First-principles data

A (100)-oriented surface of indium monobismuthide (InBi) (space group P4/nmm) (9.9-Å-thick slab) was studied in DFT-PBEsol, where its work function equals 4.0 eV.
Within revPBE, IrPt3Ge2Si2 (space group Pm) is found to have a density of states within about 0.4 eV of the Fermi level of 0.264 states/eV per atom.
Within PBE0@PBE, wurtzite zinc(II) oxide(10-10) (11.4-Å-thick slab) is found to have a computed band gap of 3.2 eV. When bulk ZnO (P63mc) is measured, the band gap is 3.37 eV (powder, 10 K, photoluminescence).
Within AM05, a sheet of Mo3Se2S4 (remark: doubtful: it includes the strain energy of another functional's geometry) is found to have an energy of mixing from MoSe2 and MoS2 as such sheets of -2.570 meV/atom.
Within DFT-PBEsol, a film, in (111) orientation, of LaIn3 (approximately 8 Å thick, with Pb on the outermost In sites) (remark: doubtful) is found to have a distance from a replaced site to the nearest atom of the rest of the film of 3.329 Å.
Within LDA (VWN), Ag3In (space group P-6m2) (remark: doubtful) is found to have a density of states within about 0.2 eV of the Fermi level of 0.309 states/eV per atom and a mean Fermi velocity of 9.578 10⁵ m/s.
Within DFT-PBE, Nb2CN(10-10) (space group P-3m1) (7.8-Å-thick slab) is found to have a work function of 3.6 eV.
Within DFT (r2SCAN), scandium orthoniobate (ScNbO4) (space group I-4m2) is found to have a lattice constant a of 3.937 Å, a lattice constant c of 10.22 Å, a density of 4.230 g/cm³, a mean distance to the nearest neighbour of 1.992 Å and a mean distance from Nb to its 6 nearest neighbours of 1.986 Å.